TiNbVW (F-43m), +1.5% biaxial (001) strain at constant perpendicular cell length / vdW-DF3-opt2 (remark: without LO-TO splitting) / highest zone-center phonon frequency: 226 cm⁻¹
RbCdYBr3Cl3 (P1) / GGA-PBEsol / formation energy: -1.8 eV per atom
SrMgCo2Si2 (P-3m1) / r2SCAN meta-GGA / net magnetic moment: 0.2 μB per atom
Ti4MoPd (P4/mmm) / r²SCAN+SOC (remark: doubtful: it includes the strain energy of another functional's geometry) / formation energy: -0.2 eV per atom
Y2Co2Te (P-6m2) / HSEsol (remark: doubtful) / lowest optical phonon at the zone centre (negative if imaginary): -43.56 cm⁻¹
ZrSi2C3 (Imm2) / r2SCAN meta-GGA / lattice constant a: 3.212 Å / lattice constant b: 9.925 Å / lattice constant c: 4.569 Å / density: 4.183 g/cm³ / mean distance to the nearest neighbour: 1.930 Å
L12 Pt3Ga / DFT-LDA / density of states within about 0.2 eV of the Fermi level: 0.637 states/eV per atom / mean Fermi velocity: 3.529 10⁵ m/s
Bi2S2BrI (Pmm2) / SG4 / mean electronic relative permittivity: 8.903 / long-wavelength refractive index (mean over directions): 2.984
Ca2Al2Se5 (P-3m1) / rVV10 / calculated band gap: 0.5 eV
potassium tantalate (Pm-3m) / PBEsol0 / calculated smallest direct gap: 4.812 eV [measured: smallest direct gap 4.35 eV (single crystal, spectroscopic ellipsometry)]
Sr2MnO2Cl2 (I4/mmm), uniaxially strained by +1.6% along [001], zero transverse strain / HSE06 hybrid DFT / net magnetic moment: 0.7 μB per atom
CaGeF6 (Fm-3m) / r2SCAN meta-GGA / lowest optical phonon at the zone centre (negative if imaginary): -35.25 cm⁻¹ / mean electronic relative permittivity: 1.840 / long-wavelength refractive index (mean over directions): 1.357 / birefringence (extraordinary less ordinary index): 0.000
TiNbO4 (I-4m2), ε_[001] = +2%, uniaxial / r2SCAN meta-GGA / volume: 12 Å³ per atom
TaNi6Cd (P4/mmm), same cell size and shape as TaNi6In / r2SCAN meta-GGA / density of states within about 0.2 eV of the Fermi level: 0.851 states/eV per atom
BeZn2CdSe4 (P-42m), same cell size and shape as BeZn2CdS4 / r2SCAN meta-GGA / calculated band gap: 2.6 eV
hcp Ni (P63/mmc) / MGGAC / density of states within about 0.2 eV of the Fermi level: 1.016 states/eV per atom / mean Fermi velocity: 3.697 10⁵ m/s / spin polarisation near the Fermi level: -72.35 % / largest spin moment on one atom: 0.713 μB [measured: Ni (fcc, Fm-3m): ordered moment 0.6 μB (for Ni, 0 K, neutron diffraction)]